Calculated properties

[RPA@r2SCAN] Ta2TiNb3 (R-3m): enthalpy of formation = 0.2 eV per atom
[DFT-r2SCAN] ScPd2Zn (P4/mmm): N(E) within ~0.2 eV of EF = 0.595 states/eV per atom, average vF = 4.099 10⁵ m/s, intraband plasma frequency ωp (isotropic average) = 4.858 eV, Drude plasma frequency for light polarized in the basal plane = 3.814 eV, c-axis Drude plasma frequency = 6.458 eV, direction-averaged ρλ = 12.22 10⁻¹⁶ Ω m²
[PET-OMat-S (machine-learned potential)] MgHg2ZnTeS3 (Cm): enthalpy of formation = -0.5 eV per atom
[HSE12s] tetragonal VZrSb (I4/mmm, no. 139) (remark: without LO-TO splitting): maximum zone-center phonon frequency (no LO-TO splitting) = 299 cm^-1
[DFT-HSE06] trigonal InLiCs2F6 (P-3m1, no. 164), applied [11-20]–[0001] shear of +2.25% (remark: without LO-TO splitting): maximum zone-center phonon frequency (no LO-TO splitting) = 500 cm^-1
[DFT-r2SCAN] Co2PtNi (I4/mmm), -3% biaxial strain in the (100) plane: N(E) within ~0.2 eV of EF = 0.744 states/eV per atom, average vF = 4.058 10⁵ m/s, spin polarization around the Fermi energy = -64.62 %, maximum spin magnetic moment on a single atom = 2.089 μB, elastic strain energy = 13.20 meV per atom, mean in-plane normal stress in the tension-positive convention = -6.356 GPa
[DFT-r2SCAN] tetragonal In3AgSb2Te2 (P-4m2, no. 115), (001) in-plane biaxial strain of +2%: out-of-plane strain ε⊥ for the (001) orientation = -2.442 %
[r2SCAN+D3(BJ)-ATM] rhombohedral ordered K0.5Li0.5NbO3 (R3m, no. 160): electron band mass = 0.86 mₑ
[DFT-HSE06] orthorhombic Sn2Ga4PtPdCa2 (Amm2, no. 38): computed band gap = 0.0 eV
[DFT-r2SCAN] hexagonal HfTa2B6 (P6/mmm, no. 191) (remark: doubtful): bulk resistivity at room temperature = 9 micro-ohm cm
[DFT-r2SCAN] SbSeO (I4/mmm), on the lattice of SbSO: average nearest-neighbor distance = 2.270 angstrom, mean first-shell distance ⟨R⟩ for the Se site = 2.285 angstrom
[PET-MAD-S 1.6+D3(BJ) (machine-learned potential)] NaLi2TlI4 (Cmmm) (remark: doubtful: the cell and its end members may not have kept one structure): alloy formation enthalpy from the Cmmm parent compounds Na3TlI4 and Li3TlI4 = 30.38 meV per atom
[DFT-PBEsol] hexagonal Zn3PtSc3Si2 (P-62m, no. 189): volume per atom = 16 Å3/atom
[DFT-PBEsol] rhombohedral ordered GaP0.125As0.375Sb0.5 (R3m, no. 160): wavenumber of the lowest-lying optical phonon at the Brillouin zone centre (negative if imaginary) = 26.31 cm^-1, average lattice thermal conductivity at 300 K = 14.09 W/(m·K), κL perpendicular to c at 300 K = 16.02 W/(m·K), κL along the c axis at 300 K = 10.21 W/(m·K), directionally averaged lattice thermal conductivity at 300 K without isotope scattering = 14.32 W/(m·K)
[DFT-HSE06] monoclinic MoTa4Ti (C2/m, no. 12), under uniaxial strain of +1.5% in the [100] direction: N(E) within ~0.2 eV of EF = 0.925 states/eV per atom, elastic strain energy = 2.367 meV per atom, uniaxial stress (tension positive) = 2.921 GPa
[TPSS] tetragonal ordered AlAs0.25Sb0.75 (P-4m2, no. 115), under uniaxial strain of +1% in the [100] direction: volume per atom = 28 Å3/atom
[DFT (LDA)] cubic VFe (Pm-3m, no. 221), (001) in-plane biaxial strain of -3%: total magnetic moment per atom = 0.0 μB/atom [experiment: unstrained VFe (Pm-3m): saturation moment per atom = 0.41 μB (saturation magnetisation)]
[BLYP+D3(BJ)] Cs2MgI2Cl2 (I4/mmm): ⟨ε∞⟩ = 3.167, polarization-averaged long-wavelength refractive index = 1.780, signed birefringence (nε − nω) = 0.025
[DFT-HSE06] rock-salt HfN (Fm-3m): volume per atom = 12 Å3/atom [experiment: volume = 11.53 Å³/atom (diffraction)]
[DFT (LDA)] Rb2NbSeBr3F2 (Fmm2): enthalpy of formation = -2.0 eV per atom
[N12-SX] hexagonal SnNiMo (P63/mmc, no. 194): computed band gap = 0.0 eV
[LDA+U] EuPtSn2Si (I4mm): volume per atom = 22 Å3/atom
[DFT-PBEsol] cubic GaMn2Cr (Fm-3m, no. 225), (001) in-plane biaxial strain of -1.2% (remark: doubtful): wavenumber of the lowest-lying optical phonon at the Brillouin zone centre (negative if imaginary) = 127.0 cm^-1
[DFT-HSE06] cubic CrMoW2 (Fm-3m, no. 225) (remark: doubtful: it includes the strain energy of another functional's geometry): enthalpy of formation = 0.3 eV per atom
[CHGNet 0.3.0 (machine-learned potential)] cubic CuPd2Zn (Fm-3m, no. 225), (110) in-plane biaxial strain of +0.8%: wavenumber of the lowest-lying optical phonon at the Brillouin zone centre (negative if imaginary) = 103.4 cm^-1
[WC] tetragonal SnNiBaGe2 (I4mm, no. 107): N(E) within ~0.2 eV of EF = 0.411 states/eV per atom
[DFT-r2SCAN] orthorhombic Mg2BaSeS2 (Immm, no. 71), +3% strain along [001], no Poisson relaxation: elastic strain energy = 6.449 meV per atom, uniaxial stress (tension positive) = 2.730 GPa
[DFT-r2SCAN] Dion–Jacobson phase Nb3Sr2CsO10: lattice parameter a = 3.944 angstrom, c-axis lattice parameter = 15.41 angstrom, density = 5.174 g/cc, average nearest-neighbor distance = 2.084 angstrom [experiment: a = 3.908, c = 15.414 Å (diffraction)]
[r2SCAN+D3(BJ)-ATM+SOC] cubic InCuPdTi (F-43m, no. 216): volume per atom = 16 Å3/atom
[SevenNet-l3i5 (machine-learned potential)] rhombohedral AuLaSeTe (R-3m, no. 166): compression modulus = 34 GPa
[HISS] cubic Co3Si (Pm-3m, no. 221): volume per atom = 12 Å3/atom
[DFT-HSE06] monoclinic ordered CdSe0.25S0.5Te0.25 (Cm, no. 8): largest normal-mode wavenumber at the simulation cell's Brillouin-zone center = 258.9 cm^-1